DFT results

[r²SCAN+rVV10] RbCrBr3 (C2/c): calculated smallest valence-to-conduction band separation at the same k-point = 0.94 eV
[r2SCAN] Na2MnN2 (Ibam): calculated smallest valence-to-conduction band separation at the same k-point = 1.30 eV
[PBE] CsNbN2 (I-42d): calculated smallest valence-to-conduction band separation at the same k-point = 1.77 eV
[HSE06] jadeite-type NaAlGe2O6 (C2/c): calculated smallest valence-to-conduction band separation at the same k-point = 5.61 eV
[HSE06] Cu2B2S3 (Cmcm): calculated smallest valence-to-conduction band separation at the same k-point = 1.94 eV
[r2SCAN] KCuF4 (I4/mcm): calculated smallest valence-to-conduction band separation at the same k-point = 2.11 eV
[HSE06] Rb2NaP (P63/mmc): calculated smallest valence-to-conduction band separation at the same k-point = 0.90 eV
[HSE06] ThHfBr8 (I-4m2): calculated smallest valence-to-conduction band separation at the same k-point = 3.61 eV
[HSE06] Pb2(C2O4)Cl2 (C2/m): calculated smallest valence-to-conduction band separation at the same k-point = 4.31 eV
[HSEsol] Ca2AsBr (R-3m): calculated smallest valence-to-conduction band separation at the same k-point = 2.20 eV, mass density = 3.53 g/cm3, energy relative to competing phases = 11 meV atom⁻¹
[HSE06] Cs2PbZnF6 (Fm-3m): calculated smallest valence-to-conduction band separation at the same k-point = 6.48 eV
[HSEsol] Rb2CuAuCl6 (C2/m): calculated smallest valence-to-conduction band separation at the same k-point = 1.62 eV, mass density = 3.66 g/cm3, energy relative to competing phases = 39 meV atom⁻¹
[HSE06] Ba4Zr3TiO12 (Im-3m): calculated smallest valence-to-conduction band separation at the same k-point = 4.23 eV, mass density = 6.22 g/cm3, energy relative to competing phases = 10 meV atom⁻¹
[r2SCAN] Li3Co2Fe2O8 (C2/m): calculated smallest valence-to-conduction band separation at the same k-point = 0.57 eV
[HSE06] LiHoO2 (I41/amd) (remark: 4f levels left out): calculated smallest valence-to-conduction band separation at the same k-point = 5.91 eV
[HSE06] cubic cobalt(II) oxide (Fm-3m): calculated smallest valence-to-conduction band separation at the same k-point = 4.24 eV, mass density = 6.48 g/cm3; vs experiment: density 6.47 g/cm³ (293 K)
[r²SCAN+U] MgCdFeO4 (C2/c): calculated smallest valence-to-conduction band separation at the same k-point = 1.37 eV
[PBE0] KSc(SO4)2 (Cm): calculated smallest valence-to-conduction band separation at the same k-point = 6.11 eV, mass density = 2.63 g/cm3, energy relative to competing phases = 172 meV atom⁻¹; vs experiment: KSc(SO4)2 (monoclinic, KFe(SO4)2 type, C2/m): density 2.49 g/cm³ (directly measured density)
[HSE06] Zr2IBr3 (P-6m2): calculated smallest valence-to-conduction band separation at the same k-point = 1.58 eV
[HSE06] shortite Na2Ca2(CO3)3: calculated smallest valence-to-conduction band separation at the same k-point = 6.57 eV, mass density = 2.60 g/cm3, energy relative to competing phases = -8 meV atom⁻¹; vs experiment: optical gap 6.05 eV (powder, UV cutoff edge in diffuse reflectance), density 2.6 g/cm³ (shortite, microbalance)
[HSE06] Li2TeO4 (lithium tellurate) (P4122): calculated smallest valence-to-conduction band separation at the same k-point = 4.43 eV, calculated fundamental gap including spin–orbit effects = 4.43 eV
[r2SCAN] RbAl(SeO4)2 (P-1): calculated smallest valence-to-conduction band separation at the same k-point = 4.55 eV
[HSE06] CdBrCl (P63mc): calculated smallest valence-to-conduction band separation at the same k-point = 4.20 eV
[r²SCAN+U+rVV10] Mn4NBr5 (P1): calculated smallest valence-to-conduction band separation at the same k-point = 2.42 eV